DFT results

With PW91, we obtain for ZrCu [No. 129] a density of electronic states g(E) within roughly 0.2 eV on either side of the Fermi level of 0.592 states/eV per atom and an avg. Fermi velocity v$_{F}$ of 4.720 10⁵ m/s.

Calculations on ordered Sn$_{0.5}$Ge$_{0.5}$Sb$_{2}$Te$_{4}$ [No. 12] (under biaxial strain of -0.8% in the (100) plane) with GGA-PBE yield a density of electronic states g(E) within roughly 0.4 eV on either side of the Fermi level of 0.433 states/eV per atom, an E(ε) − E(0) of 0.750 meV per atom and an average in-plane normal stress (+ tensile, − compressive) of -0.455 GPa.

With GGA-PBEsol, we obtain for TiTaMoSi$_{6}$ [No. 3] a ΔE$_{f}$ of -0.61 eV/atom.

Calculations on Cd2TeS [P4/mmm] with r²SCAN yield a C44 of 27.98 GPa, a ν$_{H}$ of 0.296, a polycrystalline longitudinal elastic wave velocity v$_{l}$ of 4.016 km s⁻¹, a speed of sound (shear waves, polycrystal) of 2.161 km s⁻¹ and a θ$_{D}$ from the mean sound velocity of 247.3 K.

Experimentally, RbI (Fm-3m) at ambient pressure has an electron mass of 0.72 m_e (polaron mass, low temperature, cyclotron resonance). With rSCAN, we obtain for rock-salt RbI [Fm-3m] (at 1.5 GPa) a CBM effective mass of 0.33 m_0.

Calculations on KCdCO$_{3}$F [No. 187] with GGA-PBE (remark: doubtful) yield a hole effective mass (harmonic mean over directions) of 5.556 m_0.

With SevenNet-0+D3(BJ) (machine-learned potential), we obtain for ordered Ca$_{0.5}$Ba$_{0.5}$Hf$_{0.5}$Zr$_{0.5}$O$_{3}$ [No. 6] (ε = +3% along [100], all other strain components zero) an E(ε) − E(0) of 7.688 meV per atom and a σ$_{uniaxial}$ (tensile > 0) of 5.460 GPa.

Calculations on MgZn$_{2}$S$_{3}$ [No. 156] with MACE-MPA-0 (machine-learned potential) yield a ΔE$_{f}$ of -1.01 eV/atom.

With GFN1-xTB (tight binding), we obtain for ordered AlP$_{0.25}$As$_{0.5}$Sb$_{0.25}$ [No. 6] (under biaxial strain of -2.25% in the (010) plane) an E(ε) − E(0) of 7.440 meV per atom and an average in-plane normal stress (+ tensile, − compressive) of -2.077 GPa.

As measured, unstrained RuAl (Pm-3m) has a = 2.992 Å (quoted from Fleischer et al.). As measured, unstrained RuAl (B2, Pm-3m) has a density of 7.95 g/cm³. Calculations on CsCl-type RuAl (under biaxial strain of +1% in the (111) plane) with GGA-PBEsol yield a lattice constant a of 2.990 Å, a ρ of 7.960 g cm⁻³, an avg. NN distance r$_{NN}$ of 2.561 Å, a minimum distance from Ru to its nearest neighbors of 2.561 Å, a first-shell Ru bond distance (max.) of 2.598 Å and an ε$_{⊥}$ (normal to the (111) plane) of -0.608 %.

With GGA-PBE, we obtain for a sheet of InAl2GaSe6 (+1.2% biaxial strain in its plane) a calculated smallest direct gap of 0.674 eV.

With PET-MAD-S 1.6 (machine-learned potential), we obtain for PdAu3Sn2 [C2/m] (+1.5% biaxial strain in the (001) plane) a volume per atom of 20.6 Å³/atom.